r2SCAN+U run on weberite Na2CuFeF7 (space group C2/c, #15) finished: volume = 13 Å³/atom [lab value: volume 12.72 Å³/atom (293 K, diffraction)]
r2SCAN run on IrPt5 (space group Cmmm) (remark: metallic, and in good metals electrons carry most of the heat) finished: bulk over shear modulus = 3.63, longitudinal sound speed = 4.28 km/s, transverse sound speed = 1.92 km/s, mean sound speed = 2.17 km/s, Debye temperature = 261 K, minimum lattice thermal conductivity = 0.74 W/(m K)
r2SCAN run on CuMnGeS4 (space group Imma, #74) finished: mean Bader charge (Cu) = 0.61 e, mean Bader charge (Mn) = 1.32 e, mean Bader charge (Ge) = 1.34 e, mean Bader charge (S) = -0.82 e
r2SCAN run on NdAu2Si2 (space group I4/mmm) finished: elastic constant (C11) = 194 GPa, elastic constant (C12) = 60.6 GPa, elastic constant (C13) = 101 GPa, elastic constant (C33) = 201 GPa, elastic constant (C44) = 73.0 GPa, elastic constant (C66) = 36.7 GPa
r2SCAN run on Ti6CrSn2 (space group P-62m) finished: volume = 18 Å³/atom
r2SCAN run on Na3LiCr2S6 (space group C2/m, #12) finished: nearest neighbours (Cr–S) = 2.39 Å, nearest neighbours (Li–S) = 2.59 Å, nearest neighbours (Na–S) = 2.71 Å
r2SCAN run on CaAg12 (space group I4/mmm, #139) finished: permittivity at 633 nm (ε1) = -17, permittivity at 633 nm (ε2) = 3.8
r2SCAN+rVV10 shifted to the HSE06 gap run on C26H36N2O2 (space group P-1) finished: refractive index at 589 nm (at 35° from b) = 1.60, refractive index at 589 nm (at 44° from a) = 1.83, refractive index at 589 nm (at 15° from c) = 1.85
r2SCAN run on YZrZn (space group Cmcm) finished: interband ε2 (0.5 eV) = 49, interband ε2 (0.75 eV) = 37, interband ε2 (1 eV) = 33, interband ε2 (1.25 eV) = 29, interband ε2 (1.5 eV) = 23, interband ε2 (2 eV) = 19
r2SCAN run on MgIn3Ga (space group P-1, #2) finished: permittivity at 633 nm (ε1) = -37, permittivity at 633 nm (ε2) = 24
r2SCAN run on Sc2MnAuC (space group P4/mmm, #123) finished: nearest neighbours (Mn–C) = 1.95 Å, nearest neighbours (Sc–C) = 2.26 Å, nearest neighbours (Sc–Au) = 2.99 Å
r2SCAN run on YZrSi2 (space group Pmc21) finished: unscreened plasma energy of free electrons = 3.13 eV, least unscreened plasma energy over polarisations = 2.34 eV, lowest plasmon = 16.45 eV, sunlight absorbed by an opaque piece = 49 %, daylight through a 10 nm film = 29 %, width of hyperbolic range = 0.00 eV
r2SCAN+U run on Ag3NpF8 (space group I4/mmm, #139) finished: absorption of a small sphere in water (400 to 700 nm) = 1.9 μm²/μm³, absorption of a small sphere in water (700 to 1350 nm) = 1.0 μm²/μm³
r2SCAN run on YPdZn (space group P-62m) finished: volume = 20 Å³/atom
r2SCAN+rVV10 run on C34H24N6O10Zn2 (space group P-1) finished: energy above hull = 199 meV/atom, cohesive energy = 5.29 eV/atom, density = 1.79 g/cm³
r2SCAN run on Mg9ZnGa2 (space group P4/mmm) finished: wavelength (dip in reflectance) = 500 nm, reflectance (dip in reflectance) = 79 %
r2SCAN run on V2NiGe (space group P21/m) finished: formation energy = -0.3 eV/atom
r2SCAN run on Fr2LuAgF6 (space group Fm-3m) finished: mean Bader basin volume (Fr) = 36.6 Å³, mean Bader basin volume (Ag) = 19.5 Å³, mean Bader basin volume (Lu) = 11.6 Å³, mean Bader basin volume (F) = 15.4 Å³
r2SCAN run on MnFeAlS4 (space group P4122) finished: bulk over shear modulus = 2.27, longitudinal sound speed = 6.13 km/s, transverse sound speed = 3.23 km/s, mean sound speed = 3.61 km/s, Debye temperature = 407 K, minimum lattice thermal conductivity = 1.0 W/(m K)
r2SCAN+rVV10 run on Ba8As5H (space group I-4, #82) finished: mean Bader charge (Ba) = 1.26 e, mean Bader charge (As) = -1.86 e, mean Bader charge (H) = -0.79 e
HSE06 run on Cs2UCl4F2 (space group P-1, #2) finished: sizes of the largest moments within atomic spheres (U) = 1.60 μB
HSE06 run on LiCaWF8 (space group I-4, #82) finished: theoretical band gap = 3.5 eV
r2SCAN+U run on A-site-ordered BaLaMn2O6 finished: states at the Fermi level = 0.094 per eV per atom
r2SCAN+rVV10 run on CsTiSe3 (space group P-1, #2) finished: quadrupole coupling size (Ti) = 12.6 MHz, highest NQR line (Ti) = 2.56 MHz
r2SCAN run on KTl2ZnF5 (space group Immm, #71) finished: volume = 18 Å³/atom
r2SCAN run on ZrPdPt2 (space group P4/mmm) finished: permittivity at 633 nm (ε1) = 26, permittivity at 633 nm (ε2) = 44
r2SCAN run on Sc3Fe2Sn4 (space group C2/m, #12) finished: field gradient Vzz (Fe) = 3.03 ×10²¹ V/m², field gradient's asymmetry (Fe) = 0.93
r2SCAN run on SrMg2Cu2 (space group I4/mmm, #139) finished: interband ε2 (3 eV) = 5.6, interband ε2 (5 eV) = 2.0
r2SCAN+rVV10 run on orthorhombic CuTe finished: mean Bader basin volume (Cu) = 13.0 Å³, mean Bader basin volume (Te) = 32.4 Å³
r2SCAN + spin-orbit coupling run on LaMoO4F (space group P21/c, #14) finished: valence spin splitting = 0.00 meV, valence spin splitting coefficient α = 0.00 eV Å, conduction spin splitting = 0.00 meV, conduction spin splitting coefficient α = 0.00 eV Å
r2SCAN run on LuNi2Si2 (space group I4/mmm, #139) finished: nearest neighbours (Ni–Si) = 2.27 Å, nearest neighbours (Lu–Si) = 2.99 Å
r2SCAN run on Li2SrSiO4 (space group I-42m, #121) finished: hole mass (in the ab plane) = 3.1 m_e, hole mass (along c) = 3.2 m_e